{"compound": "ZnTe", "space_group": "F-43m", "expt.": "thermal conductivity = 0.18 W/(cm K) (cubic, 300 K)", "method": "DFT (PBEsol)", "average lattice thermal conductivity at 300 K [W m⁻¹ K⁻¹]": 22.33, "average κL at 300 K (isotopically pure) [W m⁻¹ K⁻¹]": 23.61}
{"compound": "CaAl2Si2-type BaCd2As2", "expt.": "thermal conductivity = 2.8 W/(m K) (polycrystal, 300 K, less the electrons' part), thermal conductivity = 2.83 W/(m K) (polycrystal, 295 K, laser flash)", "method": "PET-OMat-S (machine-learned potential)", "average lattice thermal conductivity at 300 K [W m⁻¹ K⁻¹]": 2.242, "lattice thermal conductivity κ⊥ (normal to c) at 300 K [W m⁻¹ K⁻¹]": 2.373, "c-axis phonon thermal conductivity κph at T = 300 K [W m⁻¹ K⁻¹]": 1.982, "average κL at 300 K (isotopically pure) [W m⁻¹ K⁻¹]": 2.256}
{"compound": "PbSb2O6", "space_group": "P-31m", "method": "DFT (PBEsol)", "remark": "doubtful", "average lattice thermal conductivity at 300 K [W m⁻¹ K⁻¹]": 5.440, "lattice thermal conductivity κ⊥ (normal to c) at 300 K [W m⁻¹ K⁻¹]": 6.881, "c-axis phonon thermal conductivity κph at T = 300 K [W m⁻¹ K⁻¹]": 2.558, "average κL at 300 K (isotopically pure) [W m⁻¹ K⁻¹]": 5.465}
{"compound": "B3 beryllium telluride", "method": "PET-OMAD-S+D3(BJ) (machine-learned potential)", "average lattice thermal conductivity at 300 K [W m⁻¹ K⁻¹]": 100.0, "average κL at 300 K (isotopically pure) [W m⁻¹ K⁻¹]": 180.0}